B1 IRb, P = 0.5 GPa by MS2 → average volume per atom 49 A^3/atom; vs observed: IRb (Fm-3m) at ambient pressure: volume = 49.21 Å³/atom (diffraction)
ordered InBr$_{0.25}$Cl$_{0.25}$I$_{0.5}$ (Cm), P = 1 GPa by PET-OMat-S (machine-learned potential) → average volume per atom 34 A^3/atom
ordered BiTa$_{0.5}$Nb$_{0.5}$O$_{4}$ (Pm) by PBE → average volume per atom 15 A^3/atom
Cr$_{2}$Cs$_{3}$O$_{5}$Rb (Cm) by PBE+U → average volume per atom 30 A^3/atom
B2 RuTi (Pm-3m) by r2SCAN → average volume per atom 14 A^3/atom; vs observed: volume = 14.42 Å³/atom (diffraction)
rutile O$_{2}$Ti (P4$_{2}$/mnm) by PBEsol → average volume per atom 10 A^3/atom; vs observed: volume = 10.40 Å³/atom (diffraction)
Al$_{2}$Ni (P$\bar{3}$m1) by SevenNet-0 (machine-learned potential) → average volume per atom 14 A^3/atom
h-NSc (P6$_{3}$/mmc) by PBEsol → average volume per atom 13 A^3/atom; vs observed: NSc (Fm-3m): volume = 10.94 Å³/atom (diffraction)
4H-GaSe, uniaxial [11$\bar{2}$0] strain of +1% by rev-vdW-DF2 → average volume per atom 25 A^3/atom; vs observed: unstrained GaSe (P63mc): volume = 24.41 Å³/atom (diffraction)
GeSi2O6 (C2), +0.5% biaxial strain in the (001) plane by r2SCAN → average volume per atom 13 A^3/atom
wurtzite CdSe, uniaxial [0001] strain of +1% by PBE → average volume per atom 30 A^3/atom; vs observed: unstrained CdSe (P63mc): volume = 28.05 Å³/atom (diffraction)
BiCuHN (R3m) by vdW-DF → average volume per atom 16 A^3/atom